Computed values

* YRe2SiC (Cmcm), biaxial ε_∥ = -2%, (001) plane: GGA-PBE largest Re–ligand distance in the first coordination shell 1.925 angstrom, relative change in the (001) interplanar spacing 1.890 %
* KCo2Se2 (I4/mmm), under 1.5 GPa: PET-OMat-S (machine-learned potential) volume per atom 20 Å3/atom
* Fe2Co3Ni2 (I4mm): GGA-PBE unit-cell edge length a 2.481 angstrom, c 25.36 angstrom, crystal density 8.638 g/cm3, average nearest-neighbor distance 2.472 angstrom, min. Co–1NN distance 2.455 angstrom, largest Co–ligand distance in the first coordination shell 2.570 angstrom
* MgZn2HgSe4 (Pmm2), biaxial ε_∥ = +1%, (001) plane: GGA-PBE largest Mg–ligand distance in the first coordination shell 2.592 angstrom, relative change in the (001) interplanar spacing -1.226 %
* K2NiF4-type Ba2PbO4, under 10 GPa: HSE06@PBE calculated band gap E_g 2.6 eV; vs experiment: Ba2PbO4 (I4/mmm) at ambient pressure: band gap = 1.45 eV (powder, diffuse reflectance)
* FeCoNi2 (Pmma), lattice parameters set to FePtNi2 values: AM05 total magnetic moment per atom 1.4 μB per atom
* ZrWN (Cm): r²SCAN volume per atom 14 Å3/atom
* P (Cmce), -0.5% biaxial strain in the (010) plane: TPSS density of electronic states g(E) within roughly 0.2 eV on either side of the Fermi level 0.038 states/eV per atom
* LaNdB4C4 (P4/m): MACE-MPA-0 (machine-learned potential) modulus of rigidity (Hill average) 101.0 GPa, E_Hill 259.1 GPa, C11 454.1 GPa, C12 230.7 GPa, C13 83.13 GPa, C33 241.5 GPa
* Si2CO2 (I-4m2): PBE+D3(BJ) electron effective mass 0.61 m₀
* Ba2AgSb (Fm-3m), biaxial ε_∥ = +1.5%, (001) plane: optB88-vdW strain-induced change in total energy 3.584 meV atom⁻¹, avg. in-plane stress (+ = tension) 1.016 GPa
* Mg2AgGe (F-43m): GGA-PBE density of electronic states g(E) within roughly 0.2 eV on either side of the Fermi level 0.486 states/eV per atom, Fermi velocity averaged over the Fermi surface 8.361 10⁵ m/s
* MgPb (P4/mmm), biaxial ε_∥ = +1.2%, (001) plane: DFT-LDA density of electronic states g(E) within roughly 0.2 eV on either side of the Fermi level 0.424 states/eV per atom, Fermi velocity averaged over the Fermi surface 12.76 10⁵ m/s, avg. in-plane stress (+ = tension) 1.009 GPa
* CaCd2P2 (P-3m1): GGA-PBEsol volume per atom 22 Å3/atom; vs experiment: volume = 22.28 Å³/atom (diffraction)
* ordered Hg0.5Zn0.5Se (R-3m): PET-MAD-S 1.6 (machine-learned potential) volume per atom 21 Å3/atom
* ordered Hf0.75Zr0.25Se2 (C2/m), biaxial ε_∥ = +2%, (100) plane: PBE+D3(BJ) (remark: doubtful: the gap is so narrow that the bands may be inverted) m_h* (harmonic average over directions) 0.403 m₀
* CuCrTiSe4 (Ima2): GGA-PBEsol heat of formation -0.7 eV per atom
* Ga2PAs (F-43m): DFT-LDA volume per atom 21 Å3/atom
* LiNbO3 (C2/m), [010] axis strained uniaxially by +0.8%: DFT-LDA electron effective mass 1.24 m₀
* CuAu-ordered Ga0.5Al0.5As (P-4m2), [001] axis strained uniaxially by +1%: GFN1-xTB (tight binding) volume per atom 23 Å3/atom
* ordered Si0.5Ge0.2Sn0.3 (Cm): GGA-PBEsol min. Sn–1NN distance 2.558 angstrom, largest Sn–ligand distance in the first coordination shell 2.785 angstrom
* IrCo5 (Amm2), -2% biaxial strain in the (100) plane: GGA-PBE density of electronic states g(E) within roughly 0.2 eV on either side of the Fermi level 1.094 states/eV per atom, spin polarisation in the vicinity of the Fermi level -30.07 %, highest spin moment of any atom 1.757 μB, strain-induced change in total energy 15.22 meV atom⁻¹, avg. in-plane stress (+ = tension) -10.80 GPa
* W: GGA-PBE density of electronic states g(E) within roughly 0.2 eV on either side of the Fermi level 0.447 states/eV per atom, Fermi velocity averaged over the Fermi surface 7.998 10⁵ m/s, modulus of rigidity (Hill average) 149.9 GPa, E_Hill 386.5 GPa, C11 514.0 GPa, C12 200.8 GPa; vs experiment: shear modulus = 160 GPa (298 K, annealed), Young's modulus = 407 GPa (wire), C11 = 501 GPa (bcc), C12 = 203 GPa (bcc, single crystal)
* Bi2TiScO6 (Amm2): r²SCAN+rVV10 density of electronic states g(E) within roughly 0.2 eV on either side of the Fermi level 0.317 states/eV per atom